Simulation summary

Compound  Symmetry  System  experiment  Functional  Remark  Result
Cu5Ge  Cmmm  -  -  SevenNet-0 (machine-learned potential)  -  bulk modulus K 126 GPa
monoclinic Pb₂Ge₂PAs₃  C2, No. 5  -  -  GGA-PBEsol  -  calculated density 6.855 g/cm^3; nearest-neighbor distance averaged over all atoms 2.495 angstrom; length of lattice vector a 10.44 angstrom; unit-cell parameter b 7.023 angstrom; c 6.957 angstrom; β (conventional cell) 129.2 °
monoclinic BaSr₂NiS₄  C2/c, No. 15  -  -  vdW-DF-cx  not the ground state  magnetization M 0.25 μB/atom
LiBa2O6I  Fm-3m  -  -  DD-RSH-CAM  -  calculated minimum vertical band gap 6.441 eV
Zr7Au  P4/mmm  -  -  PET-OMAD-S (machine-learned potential)  doubtful: it relaxed to a cell whose proportions differ from the given one's by over 8%  bulk modulus K 95 GPa
orthorhombic P₂O₅  Fdd2, No. 43  -  refractive index 1.589 (orthorhombic, at 589 nm, greatest principal value, metastable phase)  GGA-PBEsol  -  minimum optical phonon frequency ω_min at the Γ point (imaginary modes negative) 77.71 cm⁻¹; direction-averaged optical dielectric constant 2.524; static refractive index n(0) averaged over directions 1.589
tetragonal CaYIr₂  P4/mmm, No. 123  -  -  LDA  doubtful  mean Fermi speed 6.470 10⁵ m/s
Na3AgLi2Sb2  P3m1  -  -  PET-OMat-S (machine-learned potential)  -  elastic Debye temperature θ_D 183.0 K
CaMgSeS  Amm2  -3.6% uniaxial strain along [010]  -  TASK  -  calculated VBM–CBM gap 3.93 eV
monoclinic VZnBr₄  C2/m, No. 12  on the lattice of VCdBr4  -  r2SCAN+D3(BJ)  -  magnetization M 0.50 μB/atom
monoclinic wolframite ScNbO₄  -  -  optical gap 4.8 eV (from a fit with excitons, not a Tauc plot, at room temperature, by diffuse reflectance, on a powder)  HSE  -  calculated minimum vertical band gap 5.179 eV
rhombohedral Ge₂ScSbSe₅  R3m, No. 160  -  -  rVV10  -  c44 12.37 GPa; VRH Poisson's ratio 0.301
cubic Mg₃HgSe₄  P4̄3m, No. 215  +2.4% biaxial strain in the (111) plane  -  r²SCAN  -  mean atomic volume 27.8 Å³ per atom
tetragonal MnFe₂CuN  P4/mmm, No. 123  -  -  MACE-MPA-0 (machine-learned potential)  -  c44 68.68 GPa; VRH Poisson's ratio 0.294; longitudinal sound velocity v_l (polycrystalline) 6.219 km/s; polycrystalline transverse sound velocity 3.360 km/s; elastic Debye temperature θ_D 502.8 K
MnCuGa  P63/mmc  -  -  mBEEF  doubtful: it includes the strain energy of another functional's geometry  enthalpy of formation -0.21 eV/atom
orthorhombic Li₂H₆SO₃  Amm2, No. 38  -  -  LDA  doubtful: it includes the strain energy of another functional's geometry  enthalpy of formation -1.29 eV/atom
orthorhombic ZrRhPdAu  Pmmm, No. 47  -1.6% uniaxial strain along [010]  -  r2SCAN+SOC  -  mean atomic volume 16.2 Å³ per atom
cubic HfIrGa  F4̄3m, No. 216  -  -  HSE  -  near-Fermi-level density of states (DOS, window half-width ≈ 0.2 eV) 1.246 states/eV per atom; mean Fermi speed 3.172 10⁵ m/s
orthorhombic CdZn₃S₂Se₂  Amm2, No. 38  -  -  GGA-PBEsol  -  bulk modulus K 66 GPa
tetragonal Ca₁₀CuAg  I4/mmm, No. 139  +2.4% biaxial strain in the (110) plane, other dimensions held  -  r²SCAN  without LO-TO splitting  maximum zone-center phonon frequency (no LO-TO splitting) 174 cm⁻¹
tetragonal MgCu₂VTe₄  I4̄2m, No. 121  -  -  PET-OMat-S (machine-learned potential)  -  enthalpy of formation -0.25 eV/atom
tetragonal CuInSnTe₄  I4̄, No. 82  -  -  HSE  -  calculated VBM–CBM gap 1.22 eV
orthorhombic YZn₂GaAl  Imm2, No. 44  -  -  rMS-RPBEl  -  near-Fermi-level density of states (DOS, window half-width ≈ 0.2 eV) 0.193 states/eV per atom
tetragonal AgCuCdGeS₄  I4̄, No. 82  -  -  PET-MAD-S 1.6 (machine-learned potential)  -  c44 27.90 GPa; VRH Poisson's ratio 0.363; longitudinal sound velocity v_l (polycrystalline) 4.358 km/s; polycrystalline transverse sound velocity 2.020 km/s; elastic Debye temperature θ_D 244.3 K